compound & space group & case & measured & functional & result \\
\hline
SmScS3 & Pnma & - & - & r2SCAN & cell volume per atom 22 Å3/atom \\
Cs2LiSbCl6 & Fm-3m & - & - & r2SCAN+rVV10 & total magnetic moment per atom 0.0 Bohr magnetons per atom \\
CoNi3 & I4/mmm & - & CoNi3 (alloy, Fm-3m): saturation moment per atom = 0.9625 μB (magnetic induction) & r2SCAN & total magnetic moment per atom 1.0 Bohr magnetons per atom \\
LuCoGa & Pnma & (211) facet & - & r2SCAN & surface energy 1.5 J m-2 \\
ScNiB3 & R-3m & - & - & r2SCAN & theoretical density 4.86 g/cm^3; formation energy with respect to competing phases 110 meV atom⁻¹; cohesion energy 5.99 eV atom⁻¹; DOS at the Fermi level 0.35 per eV per atom \\
In3Te2Se & C2/m & - & - & r2SCAN & E_f -0.5 eV atom⁻¹ \\
Ni10Co5O16 & C2 & - & - & r2SCAN+U & maximum local magnetic moment 2.67 μB; magnetization 0.12 T; energy of the lowest non-ferromagnetic order relative to the ferromagnetic state -122 meV per magnetic atom \\
RbMo2HgSb5 & I4/mcm & (001) facet & - & r2SCAN & work function φ 2.7 eV \\